{"compound": "ZnO", "space_group": "F-43m", "method": "rigid-ion Morse (force field)", "cell volume per atom [Å^3/atom]": 11.7, "experiment": "ZnO (P63mc): volume 11.90 Å³/atom (293 K, diffraction)"}
{"compound": "Ag3Au3In2 intermetallic", "space_group": "No. 187", "method": "PET-OMAD-S (machine-learned potential)", "cell volume per atom [Å^3/atom]": 17.8}